Task: estimate the PBEsol result for the (110) surface of Pt4AgZn5 (space group P4/mmm) (8.0 Å film).
Answer: work function Φ 4.77 eV

Q: What does PBEsol give for orthorhombic YMn2PN(100) surface (space group Cmcm) (3.6-Å-thick slab)?
A: The spin polarization P close to the Fermi level is -30.41 % and the maximum atom-resolved spin moment is 1.541 Bohr magnetons.

Task: estimate the PBEsol result for orthorhombic Mo3CrC4(100) surface (space group Imm2) (7.1-Å-thick slab).
Answer: work function Φ 4.34 eV

Q: What does AM05 give for the (10-10) surface of YPd2Si (space group P63/mmc) (3.7 Å film) (remark: doubtful: it includes the strain energy of another functional's geometry)?
A: The surface formation energy is 1.93 J m-2.

Q: What does r2SCAN give for orthorhombic K5H4F(100) surface (space group Immm) (3.9-Å-thick slab)?
A: The surface formation energy is 0.32 J m-2.

Q: What does r2SCAN+D3(BJ)-ATM give for Vac_O^0 (site 1 of 2) in rhombohedral MgV2HfO6 (space group R3) (40-atom supercell)?
A: The net spin magnetisation per cell is 16 Bohr magnetons and the maximum atom-resolved spin moment is 1.750 Bohr magnetons.

Task: estimate the PET-OMat-S (machine-learned potential) result for orthorhombic Y2Cu2Ga(110) surface (space group Cmmm) (3.9-Å-thick slab).
Answer: surface formation energy 1.22 J m-2

Q: What does r2SCAN+SOC give for As_P^0 in rhombohedral La8As3P3N (space group R-3m) (30-atom supercell)?
A: The near-Fermi-level density of states (DOS, window half-width ≈ 0.4 eV) is 0.547 states/eV per atom.

Task: estimate the r2SCAN+rVV10 result for Ba_Mg in cubic MgO2 (magnesium peroxide) (space group Pa-3) (1 in every 16 substituted) (remark: doubtful: it includes the strain energy of another functional's geometry).
Answer: ΔE_sub 1.91 eV

Task: estimate the MGGAC result for a two-dimensional (2D) nanosheet of monoclinic WO2Cl2 (tungsten dichloride dioxide) (space group Cc) (3 ML).
Answer: ionization potential 8.70 eV

Task: estimate the PBEsol result for monoclinic KLiZnTe2 (space group C2/m).
Answer: volume 28.8 A^3/atom

Q: What does HISS give for monoclinic BiAsTe3 (space group P2_1/m)?
A: The calculated bandgap energy is 0.91 eV.

Q: What does PBEsol give for a neutral Te vacancy (site 2 of 2) in Pb7S2Se2Te3 (space group C2/m) (42-atom cell)?
A: The calculated largest spacing between adjacent energy levels near the Fermi level is 0.216 eV and the calculated electronic gap between occupied and empty levels is 0.216 eV.

Task: estimate the r2SCAN result for trigonal AuCuSn2(10-10) surface (space group P-3m1) (11.0-Å-thick slab).
Answer: calculated bandgap energy 0.00 eV

Task: estimate the TM result for Xe_i^0 in cubic CsTe2O6 (space group Fd-3m) (36-atom supercell) (remark: doubtful: the cells may differ in a second way, such as a distortion that only some of them made, so their differences needn't come from the stated change).
Answer: near-Fermi-level density of states (DOS, window half-width ≈ 0.4 eV) 0.014 states/eV per atom

Q: What does HISS give for the (110) surface of Mg2Si3O8 (space group C2/m) (4.7 Å film)?
A: The calculated bandgap energy is 6.92 eV.

Q: What does r2SCAN give for tetragonal Zn5S2SeTe2(100) surface (space group I-4m2) (8.1-Å-thick slab)?
A: The electron affinity (EA) is 3.50 eV.

Q: What does vdW-DF2 give for monoclinic CuVO3(010) surface (space group Cm) (7.8-Å-thick slab) (remark: doubtful: the gap is so narrow that the bands may be crossed or inverted)?
A: The calculated bandgap energy is 0.05 eV.

Q: What does r2SCAN+SOC give for Sb_Ge in hexagonal Y5Ge3 (space group P6_3/mcm) (1 in every 12 substituted)?
A: The ΔE_sub is -0.40 eV.

Task: estimate the LDA result for Vac_Cs^0 in orthorhombic CsVSe3 (space group C222_1) (40-atom supercell).
Answer: calculated electronic gap between occupied and empty levels 0.000 eV

Q: What does r2SCAN give for Mg_Au^0 (next to 6 Au, 1 Ga and 7 Mg) in monoclinic Mg5Au6Ga (space group C2/m) (24-atom supercell)?
A: The average outward breathing displacement of the defect's nearest neighbours is -0.004 Å and the greatest distance moved by any host atom is 0.300 Å.

Q: What does r2SCAN give for V_In^0 (site 2 of 2) in monoclinic In3GaAl2Sb6 (space group P2) (24-atom host supercell, chemical potentials taken from the elemental phases)?
A: The defect formation energy is 2.74 eV.

Task: estimate the LDA result for V_Ti^0 (site 3 of 3) in orthorhombic Ti5In6 (space group Immm) (Ti-rich limit, 33-atom supercell) (remark: doubtful: it includes the strain energy of another functional's geometry).
Answer: defect formation energy 1.60 eV

Task: estimate the AM05 result for the (010) surface of MgHgS2 (space group Pna21) (4.1 Å film).
Answer: ionization potential 6.13 eV

Q: What does N12-SX give for trigonal GaAlSeS (space group P3m1)?
A: The conduction-band effective mass is 0.56 m₀.

Task: estimate the r2SCAN result for orthorhombic ScPtGa(010) surface (space group Pnma) (6.5-Å-thick slab).
Answer: average nearest-neighbour interatomic distance 2.571 Å, film thickness measured between the outermost atomic centers 4.655 Å and shortest interatomic distance 2.502 Å

Q: What does LDA give for monoclinic V5Au (space group P2/m)?
A: The near-Fermi-level density of states (DOS, window half-width ≈ 0.4 eV) is 1.056 states/eV per atom.

Q: What does HSE06 give for rhombohedral Nb2VWC3 (space group R3m)?
A: The near-Fermi-level density of states (DOS, window half-width ≈ 0.2 eV) is 0.229 states/eV per atom.

Task: estimate the PBEsol result for post-perovskite magnesium metagermanate.
Answer: volume 9.2 A^3/atom
Experiment gives MgGeO3 (C2/c) a volume of 10.88 Å³/atom (293 K, diffraction).

Task: estimate the HISS result for the (001) surface of SrRhAs (space group P213) (13.0 Å film).
Answer: near-Fermi-level density of states (DOS, window half-width ≈ 0.2 eV) 0.337 states/eV per atom

Task: estimate the r2SCAN result for monoclinic Ta15Sc2Nb13C15 (space group Cm) (distant dopant pair).
Answer: near-Fermi-level density of states (DOS, window half-width ≈ 0.4 eV) 0.409 states/eV per atom

Task: estimate the PBEsol result for ScInSi2O7 (space group C2).
Answer: mean interatomic distance between indium and its 6 nearest neighbouring atoms 2.180 Å and mean interatomic distance between scandium and its 6 nearest neighbouring atoms 2.116 Å